Simulation summary

formula; symmetry; case; functional; remark; calculated band gap [eV]; measured
NiAs-type titanium arsenide; -; -; PBE; -; 0.0; -
rhombohedral TiSn3S7Te; R3m; +0.75% biaxial strain in the (0001) plane; PBE; doubtful: the gap is so narrow that the bands may be crossed or inverted; 0.1; -
trigonal TiSn2S6; P-3m1; +0.8% biaxial strain in the (0001) plane; PBE+D3(BJ); -; 0.4; -
Ag (silver); -; at 6 GPa; optB88-vdW; -; 0.0; Ag (Fm-3m) at ambient pressure: band gap = 0 eV (a metal, no gap)